Computed values

| Formula | Space group | System | Method | Remark | Result | measured |
|---|---|---|---|---|---|---|
| tetragonal BiScS | P4/nmm, no. 129 | - | optPBE-vdW | - | enthalpy of formation -0.99 eV atom⁻¹ | - |
| orthorhombic CdSiSbAs | I212121, no. 24 | - | r2SCAN | - | mass per unit volume 5.160 g cm⁻³; average distance from each atom to its closest neighbor 2.517 Å; lattice parameter a 6.074 Å; length of lattice vector b 6.208 Å; lattice constant c 11.51 Å; mean Sb-site bond distance (CN = 2) 2.575 Å | - |
| rhombohedral IrTe6I3 | R-3c, no. 167 | - | HSE06@PBE | - | computed band-gap energy 1.29 eV | - |
| FeCo9Pd2 | P3m1 | - | PBEsol | - | bulk modulus B 228 GPa | - |
| monoclinic NbCs2Br6 | C2/m, no. 12 | on the lattice of Tl2NbBr6 | PBEsol+DMFT | - | largest persistent d-electron local moment in the paramagnet 0.927 Bohr magnetons; maximum short-time (τ = 0) d-shell moment 1.679 Bohr magnetons | - |
| Ti2Ru2CoCuAl2 | P-4m2 | - | LDA | - | c33 290.9 GPa; c44 117.5 GPa; Poisson's ratio (Voigt–Reuss–Hill average) 0.314; speed of sound (longitudinal, polycrystalline) 6.594 km/s; transverse elastic wave velocity in the polycrystal 3.433 km/s; Debye temperature from elastic wave velocities 488.9 K | - |
| trigonal Al3SbAs2 | P-3m1, no. 164 | P3m1 order with 33% unlike pairs | TPSS | - | average DOS within approximately ±0.4 eV of the Fermi level 0.313 states/eV per atom | - |
| La3SnN2 | I4/mmm | - | SCAN | - | average DOS within approximately ±0.2 eV of the Fermi level 0.515 states/eV per atom | - |
| orthorhombic ScLuSi2 | Amm2, no. 38 | - | PBEsol | - | bulk modulus B 105 GPa | - |
| hcp nickel | - | - | r2SCAN | - | volume 10.6 A^3/atom | Ni (Fm-3m): volume = 10.94 Å³/atom (293 K, diffraction) |
| tetragonal Hf2FeSi2 | P4/mbm, no. 127 | - | PET-OMat-S (machine-learned potential) | - | enthalpy of formation -0.72 eV atom⁻¹ | - |
| C5H10N2Te2 | C2/c | - | PBEsol | doubtful: it includes the strain energy of another functional's geometry | enthalpy of formation 0.00 eV atom⁻¹ | - |
| tetragonal AuNi2Mn2 | P4/mbm, no. 127 | on the lattice of Ti2Ni2Au | PBEsol | - | computed band-gap energy 0.00 eV | - |
| TiP-type HfAs | - | - | OFR2 | - | enthalpy of formation -1.10 eV atom⁻¹ | - |
| hexagonal AlGa2N2P | P63mc, no. 186 | -4.5% uniaxial strain along [1-100] | LDA | - | average DOS within approximately ±0.4 eV of the Fermi level 0.070 states/eV per atom | - |
| tetragonal CoIr9Ru2 | P4/mmm, no. 123 | +1.2% biaxial strain in the (001) plane | MS1 | doubtful | maximum local spin moment 1.757 Bohr magnetons | - |
| tetragonal AuCo4 | I4/m, no. 87 | spins ferromagnetic | PBEsol | - | lattice parameter a 5.695 Å; lattice constant c 3.616 Å; mass per unit volume 12.26 g cm⁻³; average distance from each atom to its closest neighbor 2.429 Å | - |
| V4Re5 | I4/mmm | - | PET-OMat-S (machine-learned potential) | - | polycrystalline shear modulus in the Voigt-Reuss-Hill approximation 133.1 GPa; VRH Young's modulus 343.7 GPa; c11 442.4 GPa; c12 198.0 GPa; c13 183.7 GPa; c33 457.9 GPa | - |
| tetragonal BiMnLi | P4/nmm, no. 129 | - | PBEsol | not the ground state | speed of sound (longitudinal, polycrystalline) 2.617 km/s; transverse elastic wave velocity in the polycrystal 1.233 km/s; Debye temperature from elastic wave velocities 145.5 K | - |
| LiAlSiGeO6 | P2 | +0.5% biaxial strain in the (010) plane | TASK | - | hole effective mass (harmonic mean over directions) 2.566 m_e | - |
| rhombohedral BAl6As6Sb | R3m, no. 160 | - | MACE-MPA-0 (machine-learned potential) | - | volume 23.0 A^3/atom | - |
| orthorhombic AlIr6Zn5 | Immm, no. 71 | +2% uniaxial strain along [100] | r2SCAN | - | lattice parameter a 4.325 Å; length of lattice vector b 5.949 Å; lattice constant c 12.71 Å; mass per unit volume 15.31 g cm⁻³; average distance from each atom to its closest neighbor 2.581 Å; shortest Ir–X distance (X in the first shell) 2.565 Å | - |
| orthorhombic tin monoselenide | Pnma, no. 62 | - | DD-RSH-CAM | - | computed band-gap energy 0.96 eV | band gap = 0.9 eV (approximate) |
| rhombohedral Ag3K3SbAs | R3m, no. 160 | at 4.5 GPa | HSE06 | - | volume strain εV -13.67 % | - |